| crystal | space group | functional | result | measured |
|---|---|---|---|---|
| RhOsEuSi₂ | I4̄m2 | r2SCAN meta-GGA | ΔHf -0.9 eV atom⁻¹ | - |
| Sr2AgO2F2 | I4/mmm | r2SCAN meta-GGA | Fermi-level density of states 0.077 per eV per atom | - |
| K2TlCeBr6 | P21/c | r2SCAN+U | ΔHf -1.9 eV atom⁻¹ | - |
| α-V2O5 | Pmmn | r2SCAN+rVV10 shifted to the HSE06 gap | direct absorption edge (α = 1 μm⁻¹) 3.80 eV; calculated absorption edge offset above Eg 0.53 eV; direct absorption edge (α = 10 μm⁻¹) 3.92 eV; direct absorption coefficient at 589 nm 0.00 per μm; photovoltaic efficiency limit of a 0.5 μm film from direct optical transitions 0.3 % | - |
| TaBa₂O₅ | Pnma | r2SCAN meta-GGA | effective valence band density of states (300 K) 1.8e+20 cm^-3; ΔE to next VB (same spin) 0.00 eV; ΔE to VB top of opposite spin 0.14 eV | - |
| HoB₄ | P4/mbm | r2SCAN meta-GGA | bulk modulus B0 188 GPa | bulk modulus 195 GPa (powder, high-pressure X-ray diffraction) |
| GaNiCoZr | F4̄3m | r2SCAN meta-GGA | bare conduction-electron plasma energy Ep 3.31 eV; energy of the lowest plasmon mode 15.68 eV; total solar absorptance of an opaque surface 51 %; daylight transmittance of a 10 nm film 23 %; interband ε2 averaged over 800–2500 nm 13 | - |
| HfZnN₂ | P3m1 | r2SCAN meta-GGA | ⟨V_Bader⟩(Zn) 11.0 Å^3; ⟨V_Bader⟩(Hf) 10.3 Å^3; ⟨V_Bader⟩(N) 13.4 Å^3 | - |